DFT results

We ran DFT (r2SCAN) on N2TiV2Zr in Pm and found that its density is 6.136 g cm⁻³, its mean nearest-neighbour distance is 2.048 Å, its a-axis length is 4.755 Å, its b is 2.951 Å, its unit cell dimension c is 5.192 Å and its interaxial angle β in the conventional cell is 92.32 deg. When ordered Ta0.5Nb0.5Mo4 in Cmmm ((001) biaxial strain, ε = +1%) is calculated with r²SCAN+SOC, the calculated bandgap energy is 0.00 eV. When Mg3ZnCd in Imm2 is calculated with HSEsol, the K_0 is 48 GPa. When AlO3Y in Imma is calculated with DD-r²SCANH, the calculated bandgap energy is 7.21 eV. When OSZn2 in I-42d ((100) biaxial strain, ε = -3.6%) is calculated with BEEF-vdW, the calculated bandgap energy is 1.23 eV. When ZnO0.5S0.5 (alloy) is measured, the band gap is 2.6 eV (films by pulsed laser deposition and ALD). We ran PET-OMAD-S+D3(BJ) (machine-learned potential) on W2Mo2S7Se in P3m1 (-0.75% biaxial strain in the (0001) plane) and found that its strain energy per atom is 1.797 meV per atom and its ⟨σ_∥⟩ (tension positive) is -2.332 GPa. We ran DFT-LDA on CoKO2 in P4/nmm ((001) biaxial strain, ε = -2%) (remark: not the ground state) and found that its net magnetization is 1.00 Bohr magnetons per atom. When Ta2Si3C5 in P3m1 (-1.5% uniaxial strain along [0001]) is calculated with SevenNet-l3i5 (machine-learned potential), the strain energy per atom is 2.573 meV per atom and the uniaxial stress (tension positive) is -4.582 GPa. When AlGa3P2Sb2 in R3m is calculated with DFT-LDA (remark: without LO-TO splitting), the highest Γ-point phonon frequency is 434 1/cm. When RuCu3 in P-6m2 is calculated with DFT (r2SCAN) (remark: doubtful), the Fermi-surface average of v_F is 4.676 10⁵ m/s. When HfSeTe in P3m1 is calculated with rVV10 (remark: without LO-TO splitting), the highest Γ-point phonon frequency is 201 1/cm. When cubic Na3Sb in Fm-3m (uniaxial strain ∥ [001]: +1%) is calculated with revM06, the calculated minimum direct band gap is 2.664 eV, the strain energy per atom is 0.057 meV per atom and the uniaxial stress (tension positive) is 0.116 GPa. In the lab, Na3Sb (hexagonal, P63/mmc) shows a band gap of 1.1 eV (n-type photocathode). We ran DFT (r2SCAN) on AlB3P2As2 in P3m1 (+1% biaxial strain in the (0001) plane) and found that its mean atomic volume is 14.9 Å^3/atom. When Cd4SiGeO8 in F-43m is calculated with DFT (PBEsol), the elastic stiffness constant C44 is 50.03 GPa, the Poisson's ratio (Voigt–Reuss–Hill average) is 0.361, the isotropic aggregate V_P is 5.855 km s⁻¹, the transverse elastic wave velocity in the polycrystal is 2.730 km s⁻¹ and the elastic Debye temperature θ_D is 398.8 K. When AlBe2CuS4 in I-42m is calculated with evGW0@PBEsol, the calculated minimum direct band gap is 3.585 eV. When GaSb3Zr2 in P-4m2 is calculated with DFT (r2SCAN), the D(E) averaged from about 0.2 eV below to about 0.2 eV above E_F is 0.334 states/eV per atom, the Drude plasma energy ħω_p averaged over directions is 3.871 eV, the ħω_p,ab is 4.579 eV, the c-axis Drude plasma frequency is 1.738 eV, the direction-averaged resistivity scaling figure of merit (ρ_0λ) is 22.36 10⁻¹⁶ Ω m² and the product of resistivity and electron mean free path in the ab plane is 16.11 10⁻¹⁶ Ω m². When AlB2N2P in I-4m2 (uniaxial strain ∥ [001]: +1.5%) is calculated with DFT (r2SCAN), the average transverse strain is -0.372 %. When VRuAgZn in F-43m is calculated with DFT (r2SCAN), the density is 9.351 g cm⁻³, the mean nearest-neighbour distance is 2.657 Å, the a-axis length is 6.136 Å and the average distance from the Ag site to its 8 nearest neighbors is 2.657 Å. We ran MACE-MPA-0+D3(BJ) (machine-learned potential) on Ca2NaOSb in P4/mmm and found that its mean atomic volume is 21.0 Å^3/atom. We ran DFT (r2SCAN) on Hg3PbTe5Zn in R3m and found that its calculated bandgap energy is 0.38 eV. We ran DFT (PBEsol) on Al2GaP3 in Imm2 (+2% strain along the [100] axis, no transverse cell relaxation) (remark: without LO-TO splitting) and found that its highest Γ-point phonon frequency is 431 1/cm. We ran HLE17 on Hg7MgSSe7 in P3m1 (remark: doubtful: so small a gap may close between the k-points) and found that its calculated bandgap energy is 0.04 eV. We ran DFT (PBEsol) on Al2AuCuSe4 in I-4 (remark: without LO-TO splitting) and found that its highest Γ-point phonon frequency is 361 1/cm. When ordered AlP0.25Sb0.75 in I-42m (same cell size and shape as Al4AsSb3) is calculated with DFT (PBEsol), the calculated minimum direct band gap is 1.001 eV. When α-CaF2 (uniaxial strain ∥ [111]: -2.25%) is calculated with DFT (PBEsol), the calculated minimum direct band gap is 7.498 eV. In experiments on unstrained CaF2 (Fm-3m), the smallest direct gap is 12.1 eV (far-UV reflectance). When Pd3FeCu2 in P4/mmm is calculated with DFT (PBEsol), the net magnetization is 0.64 Bohr magnetons per atom. When orthorhombic-I O2Zr in Pbca is calculated with GW (G₀W₀@r²SCAN), the calculated minimum direct band gap is 5.460 eV. In the lab, O2Zr (monoclinic, P21/c) shows a smallest direct gap of 5.3 eV (electron energy loss spectroscopy). We ran DFT (PBEsol) on Ba3Te6Ti2 in I4/mmm and found that its E_form is -1.18 eV/atom. When Nb4AuAlC2 in P-6m2 is calculated with DFT-LDA (remark: doubtful: it includes the strain energy of another functional's geometry), the E_form is -0.52 eV/atom. When BiIn2P in P-4m2 is calculated with TPSS, the mean atomic volume is 32.4 Å^3/atom. When Al4Cu in R-3m is calculated with EAM (force field), the lowest optical-branch frequency at the BZ center (negative for an imaginary mode) is 72.40 1/cm. When CsKO2Cl in Cm is calculated with hybrid DFT (HSE06), the K_0 is 16 GPa.